DFT-PBEsol predicts that Au [Fm-3m] has a B_0 of 174 GPa. In the lab, it shows a bulk modulus of 167 GPa (fcc, ultrasonic).
DFT-r2SCAN predicts that LiBO2 [P21/c] (-0.5% biaxial strain in the (001) plane) has a distance from lithium to the furthest atom in its first coordination sphere of 1.969 Å.
DFT-PBEsol predicts that Li2NbO6Ta [R3] (+2% biaxial strain parallel to (0001)) has a hole conductivity effective mass (directional harmonic mean) of 2.117 m₀, a strain-induced change in total energy of 5.090 meV atom⁻¹ and an average in-plane stress (tensile positive) of 4.198 GPa.
DFT (LDA) gives MoN2V [P-6m2] an electronic density of states near the Fermi level (within about 0.2 eV) of 0.376 states/eV per atom and an average v_F of 3.856 10⁵ m/s.
DFT-r2SCAN gives CSiTaZr [R3m] an electronic density of states near the Fermi level (within about 0.2 eV) of 0.647 states/eV per atom and an average v_F of 4.013 10⁵ m/s.
PBE+D3 predicts that AlCu [P4/mmm] (+2.25% biaxial strain parallel to (001)) (remark: doubtful) has a strain-induced change in total energy of 4.270 meV atom⁻¹ and an average in-plane stress (tensile positive) of 2.604 GPa.
DFT (LDA) predicts that CGe2Si3 [P3m1] has an a-axis length of 3.615 Å, a c lattice constant of 9.046 Å, a density of 3.918 g/cm^3 and a mean nearest-neighbour (NN) spacing of 2.136 Å.
DFT (LDA) predicts that Co3Ni2Cu3Al8 [Pmm2] (at 20 GPa) has an electronic density of states near the Fermi level (within about 0.4 eV) of 0.368 states/eV per atom and a spin polarization near E_F of 1.12 %.
DFT-r2SCAN gives C4Mo3W [Pmm2] (ε_biax = +2.4% in the (001) plane, all other strains zero) an electronic density of states near the Fermi level (within about 0.2 eV) of 0.189 states/eV per atom, a strain-induced change in total energy of 33.39 meV atom⁻¹ and an average in-plane stress (tensile positive) of 20.28 GPa.
HSE06@PBE predicts that FeSi-type osmium monosilicide [P213] has a calculated minimum direct band gap of 1.118 eV. In the lab, it shows a band gap of 0.34 eV (cubic FeSi type, 300 K).
AM05 gives Hg4Mg3S2Se5 [R3m] a volume per atom of 27.4 Å^3/atom.
DFT-r2SCAN predicts that 6H-silicon carbide [P63mc] has a calculated band gap E_g of 2.40 eV. Measurements on it find a band gap of 2.86 eV (6H, 300 K).
DFT-r2SCAN predicts that AsIn2P [P-4m2] has a density of 5.142 g/cm^3, a mean nearest-neighbour (NN) spacing of 2.588 Å, an a-axis length of 4.247 Å, a c lattice constant of 6.006 Å and an In-site bond length averaged over the 4 nearest neighbours of 2.601 Å.
DFT-PBEsol predicts that ZnCd2Se2Te [P3m1] has a volume per atom of 27.9 Å^3/atom.
DFT-PBEsol predicts that BiLi2NbO6 [R3] (remark: without LO-TO splitting) has a top zone-centre optical mode of 714 1/cm.
PET-OMat-S (machine-learned potential) gives FeKSe2 [C2/c] (+3% biaxial strain parallel to (001)) (remark: not the ground state) a volume per atom of 29.4 Å^3/atom.
DFT-PBEsol predicts that AsGa2In3P4 [R3m] (8 GPa) has an effective mass of electrons of 0.11 m₀.
DFT-PBEsol predicts that Sn5C3 [Pmm2] has a ΔH_f of 0.78 eV per atom.
DFT-PBEsol gives HfO2 [Pca21] (at 2.5 GPa) a calculated minimum direct band gap of 4.576 eV. As measured, HfO2 (phase not stated) at ambient pressure has a smallest direct gap of 5.9 eV.
PET-OMat-S (machine-learned potential) gives FeMgTe2 [P3m1] a lowest zone-centre optic mode frequency (negative when imaginary) of 14.94 1/cm.
DFT-PBE gives La4O12Zr3 [R-3] (-0.8% biaxial strain parallel to (10-10)) a volume per atom of 13.9 Å^3/atom.
rVV10 gives α-GeSe [Pnma] a volume per atom of 25.1 Å^3/atom. Experiment gives it a volume of 22.91 Å³/atom (diffraction).
DFT-PBEsol gives Al2NP [P3m1] (+0.5% biaxial strain in the (0001) plane) (remark: without LO-TO splitting) a top zone-centre optical mode of 642 1/cm.
DFT-r2SCAN gives FeIr3Ni2Si3 [P3m1] a density of 11.17 g/cm^3, a mean nearest-neighbour (NN) spacing of 2.330 Å, an a-axis length of 3.863 Å, a c lattice constant of 9.592 Å and a Fe-site bond length averaged over the 8 nearest neighbours of 2.426 Å.